crystal  space group  system  method  remark  result  measured
YGa₂ intermetallic  P6/mmm  -1.5% uniaxial strain along [0001]  DFT (PBEsol)  -  density of electronic states g(E) within roughly 0.2 eV on either side of the Fermi level 0.449 states/eV per atom; Fermi velocity averaged over the Fermi surface 5.994 10⁵ m/s; strain-induced change in total energy 1.472 meV/atom  -
PdCrO₂ delafossite  -  -  DFT (PBE)  not the ground state  atomic volume 11.6 Å^3/atom  -
Ga₂PAs  Pm  Pm order with 56% unlike pairs  SevenNet-l3i5 (machine-learned potential)  -  ΔEf -0.38 eV per atom  -
Cu₃Au₃Sn₂ intermetallic  P6̄m2  -  DFT (PBEsol)  -  volumetric mass density 12.71 g/cm³; length of lattice vector a 6.020 Å; cell length c 4.242 Å; Cu-site bond length averaged over the 12 nearest neighbours 2.867 Å  -
MgNb₂O₆ (magnesium niobate)  P4̄2₁m  -  SevenNet-0 (machine-learned potential)  -  ΔEf -2.62 eV per atom  MgNb2O6 (Pbcn): formation enthalpy -2576 kJ/mol (powder, DSC heat of reaction of MgO with Nb2O5)
AgTaO₃ (silver tantalate)  R3̄c  -  DFT (r2SCAN)  -  atomic volume 12.2 Å^3/atom  AgTaO3 (R3c): volume 12.10 Å³/atom (diffraction)
NiSi2  I4/mmm  -  DFT (PBE)  -  ΔEf 0.01 eV per atom  NiSi2 (Fm-3m): formation enthalpy -86.5 kJ/mol (298 K)
AlB2-type vanadium diboride  P6/mmm  -3% biaxial strain in the (0001) plane, other dimensions held  DFT (PBE)  -  density of electronic states g(E) within roughly 0.2 eV on either side of the Fermi level 0.405 states/eV per atom; Fermi velocity averaged over the Fermi surface 4.999 10⁵ m/s; strain-induced change in total energy 37.98 meV/atom; ⟨σ∥⟩ (tension positive) -27.41 GPa  -
Sn₃SSe₂  P3̄m1  at 3 GPa  DFT (PBEsol)  without LO-TO splitting  highest-frequency Γ mode without LO–TO splitting 212 1/cm  -
CaMnCo10  P6/mmm  on the lattice of CaTiCo10  DFT (PBE)  -  net spin moment 1.73 μB/atom  -
MnZn₃ intermetallic  Pm3̄m  -  DFT-LDA  not the ground state  density of electronic states g(E) within roughly 0.2 eV on either side of the Fermi level 0.547 states/eV per atom; Fermi velocity averaged over the Fermi surface 4.112 10⁵ m/s; electron spin polarization in an energy window around EF 6.11 %; maximum site-projected spin moment 2.158 Bohr magnetons  MnZn3 (α): ordered moment 2.5 μB (for Mn, neutron diffraction)
yttrium iron nickel selenide YFeNi₄Se₈  F4̄3m  at 1.5 GPa  DFT (PBEsol)  -  net spin moment 0.01 μB/atom  -
WMoC₂O₂  Cm  +2% uniaxial strain along [010]  PBE+D3(BJ)  -  atomic volume 11.0 Å^3/atom  -
C14 ScOs₂  -  -  DFT (PBEsol)  -  density of electronic states g(E) within roughly 0.4 eV on either side of the Fermi level 0.888 states/eV per atom  -
TaW3S7Te  Cm  -  r²SCAN+D3(BJ)  -  length of lattice vector a 25.82 Å; b lattice parameter 3.255 Å; cell length c 5.628 Å; volumetric mass density 7.801 g/cm³; mean NN distance 2.437 Å; ∠(a, c) of the conventional cell 102.5 °  -
zirconium vanadium selenide Zr₂VSe₆  -  atomically thin sheet  DFT-LDA  -  net spin moment 0.13 μB/atom  -
cesium manganese phosphide CsMn₂P₂  I4/mmm  -1.6% biaxial strain in the (001) plane  MACE-MPA-0 (machine-learned potential)  -  strain-induced change in total energy 4.099 meV/atom; ⟨σ∥⟩ (tension positive) -1.934 GPa  -
α-magnesium sulfate  -  -2.25% uniaxial strain along [010]  SCAN  -  harmonic average of the effective mass of holes over crystal directions 2.051 m_0  -
lanthanum yttrium lutetium oxide La₂YLuO₆  Pm  -3% uniaxial strain along [001], other dimensions held  PBE0@PBE  -  calculated lowest direct bandgap 6.910 eV  -
Na₃Sb (sodium antimonide)  Pmm2  -  DFT (r2SCAN)  -  atomic volume 28.3 Å^3/atom  Na3Sb (P63/mmc): volume 29.48 Å³/atom (diffraction)
HfW₂CN₂  P3m1  -  PET-OMat-S (machine-learned potential)  -  atomic volume 10.9 Å^3/atom  -
Zn₂SeTe  P3m1  at 8 GPa  MACE-MPA-0 (machine-learned potential)  -  atomic volume 23.6 Å^3/atom  -
B2 VFe  -  -  DFT-LDA  -  θD from the mean sound velocity 377.8 K  -
TaVCrC  P-3m1  -  DFT-LDA  -  atomic volume 11.8 Å^3/atom  -
LaScO₃ (lanthanum scandate)  P3m1  -  DFT (PBE)  -  atomic volume 14.2 Å^3/atom  LaScO3 (Pnma): volume 13.31 Å³/atom (diffraction)
gallium aluminum oxide Ga₃AlO₆  R3  +3% biaxial strain in the (0001) plane, other dimensions held  DFT (PBE)  -  harmonic average of the effective mass of holes over crystal directions 1.732 m_0; strain-induced change in total energy 26.26 meV/atom; ⟨σ∥⟩ (tension positive) 13.87 GPa  -
Ge2Sb2Te5  Cm  +2.4% biaxial strain in the (100) plane  DFT (r2SCAN)  -  ⟨σ∥⟩ (tension positive) 1.264 GPa  -
bcc iron  -  +4.5% biaxial strain in the (111) plane, other dimensions held  DFT-LDA  -  calculated bandgap 0.00 eV  unstrained Fe (Im-3m): band gap 0 eV (a metal, no gap)
magnesium hafnium oxide Mg₃Hf₂O₇  Cmc2₁  -  MACE-MPA-0 (machine-learned potential)  -  lowest zone-centre optic mode frequency (negative when imaginary) -66.99 1/cm  -
3R-MoSSe  -  -  DFT-LDA  -  calculated lowest direct bandgap 1.693 eV  -
AlPS₄ (aluminum thiophosphate)  P4̄2c  +0.8% biaxial strain in the (001) plane  PBE+D3(BJ)  -  atomic volume 23.4 Å^3/atom  unstrained AlPS4 (P222): volume 23.99 Å³/atom (diffraction)
vanadium germanide V₃Ge  Pm3̄m  on the lattice of Nb3Ge  DFT (PBEsol)  doubtful  Fermi velocity averaged over the Fermi surface 1.589 10⁵ m/s  -